tetragonal Pd3La4O8 (space group I4/mmm) by MGGAC -> density of states within about 0.4 eV of the Fermi level 0.159 states/eV per atom
rhombohedral ordered Sc0.5Ga0.5N (space group R3m), same cell size and shape as ScAlN2 by r2SCAN -> lowest optical phonon at the zone centre (negative if imaginary) 64.36 cm⁻¹, mean electronic relative permittivity 6.002, long-wavelength refractive index (mean over directions) 2.450, birefringence (extraordinary less ordinary index) -0.063
trigonal TeAsBr (space group P3m1) by LDA (remark: doubtful) -> mean electronic relative permittivity 16.12, long-wavelength refractive index (mean over directions) 4.015
tetragonal ZnSc2Mg2 (space group I4/mmm) by r2SCAN -> density of states within about 0.4 eV of the Fermi level 0.772 states/eV per atom, highest zone-centre vibration of the computed cell 251.5 cm⁻¹
orthorhombic Zn3AuIr2 (space group Cmmm) by r2SCAN -> energy of formation -0.24 eV per atom
tetragonal AlZnBO4 (space group I-4), (001) plane strained biaxially by -1.6% by r2SCAN (remark: without LO-TO splitting) -> top optical phonon 939 cm⁻¹
orthorhombic Ta2TiC3 (space group Immm) by HSE06 -> density of states within about 0.2 eV of the Fermi level 0.248 states/eV per atom
hexagonal InNb3 (space group P63/mmc) by PBEsol -> volume 18.4 Å³ per atom [experiment: InNb3 (Pm-3n): volume 18.64 Å³/atom (diffraction)]
monoclinic AgMo (space group P21/m) by LDA (remark: doubtful) -> mean Fermi velocity 4.562 10⁵ m/s
rhombohedral TlRbS (space group R3m) by PBEsol -> volume 33.1 Å³ per atom
Ca2PdRh (space group Fm-3m) by revTPSS -> volume 20.1 Å³ per atom
tetragonal Ru3W (space group I4/mmm) by r2SCAN -> resistivity times mean free path, ρλ (in the basal plane) 6.305 10⁻¹⁶ Ω m², resistivity times mean free path, ρλ (along c) 6.214 10⁻¹⁶ Ω m²
B2PSb (space group C2/m) by HSE06 (remark: without LO-TO splitting) -> top optical phonon 471 cm⁻¹
tetragonal Li3Zn (space group I4/mmm) by HSE12 -> theoretical band gap 0.00 eV
monoclinic CdCaH2O2F2 (space group Pm) by LDA -> bulk modulus 96 GPa
hexagonal NiBaSe3 (space group P63/mmc) by HSEsol -> theoretical band gap 0.00 eV
monoclinic ReWMoS5Te (space group Cm) by rVV10 -> volume 20.0 Å³ per atom
LaSi3Ge2 (space group Imm2) by SOGGA11 -> energy of formation -0.28 eV per atom
trigonal Pb2TeCl2 (space group P-3m1) by WC -> elastic Debye temperature 147.8 K
orthorhombic CuCoRuW (space group Pmmm) by PBEsol -> energy of formation 0.12 eV per atom
monoclinic Cd5S2SeTe2 (space group C2/m) by MACE-MPA-0 (machine-learned potential) -> energy of formation -0.41 eV per atom
monoclinic Hg6S2Te3Se (space group Cm) by r2SCAN (remark: without LO-TO splitting) -> top optical phonon 240 cm⁻¹
monoclinic ZrSrAsPO8 (space group Cm) by rMGGAC (remark: doubtful) -> hole mass (harmonic mean over directions) 4.952 m_e
tetragonal BeHgC4N4S4 (space group I-4) by PBEsol -> lowest optical phonon at the zone centre (negative if imaginary) 35.39 cm⁻¹, mean electronic relative permittivity 3.571, long-wavelength refractive index (mean over directions) 1.890, birefringence (extraordinary less ordinary index) -0.168